First-principles data

Calculations on tetragonal SnZn2Ti in P4/mmm with DFT (r2SCAN) yield a compression modulus of 106 GPa.

Calculations on C15 ScIr2 in Fd-3m with the RPA on formation and cohesion (on r²SCAN's orbitals) yield a formation energy from exact exchange plus RPA correlation (EXX+RPA) of -0.72 eV atom⁻¹ and an E_coh (RPA) of 6.87 eV atom⁻¹. When it is measured, the formation enthalpy is -199 kJ/mol (by direct synthesis calorimetry).

Calculations on orthorhombic Ga2Ta3Hf(0 1 0) in Fmm2 with DFT (r2SCAN) yield a specific surface energy of 2.9 J/m^2.

Calculations on hexagonal RuHf6Sb2 in P-62m with DFT (r2SCAN) yield a shear modulus of elasticity of 66 GPa and a Young modulus of 171 GPa.

With DFT (r2SCAN), we obtain for O3-ScNaO2 in R-3m an E_form of -3.1 eV atom⁻¹.

Calculations on orthorhombic NiVSi in Pnma with DFT (r2SCAN) yield an E_form of -0.6 eV atom⁻¹.

With DFT (r2SCAN), we obtain for tetragonal TaTi2Ge2(1 1 1) in P4/mbm a vacuum work function of 4.3 eV.

With DFT (r2SCAN), we obtain for Bi3AlSb2O11 in Pc a shear modulus of elasticity of 70 GPa and a Young modulus of 174 GPa.

With hybrid DFT (HSE06), we obtain for LuAlO3 in Pnma an E_form of -3.4 eV atom⁻¹.

Calculations on ThCr2Si2-type BaCo2As2 in I4/mmm with DFT (r2SCAN) yield a density of 6.81 g cm⁻³, a signed distance to the hull of all other phases (positive above) of -16 meV atom⁻¹, a cohesive energy E_c of 4.08 eV atom⁻¹ and an electronic DOS g(E_F) of 0.59 per eV per atom.

Calculations on Cu2MnI4 in I-42m with DFT (r2SCAN) yield a magnetic moment per atom of 0.0 Bohr magnetons per atom.

Calculations on cubic Hg3Se2F2 in I2_13 with derived from G0W0@HSE06 yield a G0W0 correction to the HSE06 band gap of 0.61 eV.

With DFT (r2SCAN), we obtain for monoclinic Ti5HfN5(2 0 -1) in C2/m a specific surface energy of 1.7 J/m^2.

With r²SCAN+rVV10, we obtain for rhombohedral BaCsBr3 in R3c a magnetic moment per atom of 0.0 Bohr magnetons per atom.

With DFT (r2SCAN), we obtain for tetragonal CdPd15Th4 in P4/mmm a cell volume per atom of 18 Å³/atom.

With the RPA on formation and cohesion (on r²SCAN's orbitals), we obtain for orthorhombic Sr4Ba3O7 in Immm an E_coh (RPA) of 4.95 eV atom⁻¹ and a formation energy from exact exchange plus RPA correlation (EXX+RPA) of -2.90 eV atom⁻¹.

Calculations on monoclinic AgRhS2O8 in C2/m with r²SCAN+rVV10 yield an E_form of -1.2 eV atom⁻¹.

With DFT (r2SCAN), we obtain for cubic AgCo6La12 in Im-3 a magnetic moment per atom of 0.0 Bohr magnetons per atom.

With DFT (r2SCAN), we obtain for orthorhombic FeLi2KO3 in Cmcm a calculated band gap of 2.5 eV.

Calculations on tetragonal RuLu2 in I4/mcm with DFT (r2SCAN) yield a compression modulus of 90 GPa.

With r²SCAN+DMFT at 600 K, we obtain for tetragonal TaMgN2 in I4_1/amd a relative DMFT spectral weight of the magnetic ions at the poorer gap edge (taken as 0 for no gap or a gap set by a wide band) of 0.00 %.

With r²SCAN+rVV10, we obtain for the (11-20) surface of LiGe3SbTe5 in R3m a specific surface energy of 0.5 J/m^2.

With DFT (r2SCAN), we obtain for tetragonal Be3ZnTe4 in I-42m an E_form of -0.5 eV atom⁻¹.

With DFT (r2SCAN), we obtain for hexagonal CrBeLa3S7 in P6_3 a density of 4.34 g cm⁻³, a signed distance to the hull of all other phases (positive above) of 25 meV atom⁻¹ and a cohesive energy E_c of 5.29 eV atom⁻¹.

With DFT (r2SCAN), we obtain for monoclinic SiSeS in P2_1/c a shear modulus of elasticity of 7 GPa and a Young modulus of 16 GPa.

Calculations on orthorhombic MoZrN2(1 1 0) in Pnma with DFT (r2SCAN) yield a specific surface energy of 2.1 J/m^2.

Calculations on wurtzite aluminium nitride with DFT (r2SCAN) yield a ΔE (rock salt − this phase) of 168 meV atom⁻¹.

With r²SCAN+rVV10, we obtain for orthorhombic SrLiSb in Pnma a shear modulus of elasticity of 29 GPa and a Young modulus of 70 GPa.

Calculations on tetragonal TaZrAlO6 in P4_2nm with DFT (r2SCAN) yield a calculated band gap of 3.3 eV.

With DFT (r2SCAN), we obtain for orthorhombic Co2GdB6 in Immm a compression modulus of 238 GPa.

With AFQMC on cohesion (with the RPA's size correction), we obtain for cubic SrRbCl3 an auxiliary-field QMC cohesive energy E_coh of 3.871 eV atom⁻¹ and a fraction of the cohesive energy due to electron correlation of 21 %.

Calculations on orthorhombic HgBaS2 in Pmc2_1 with hybrid DFT (HSE06) yield a calculated band gap of 2.0 eV.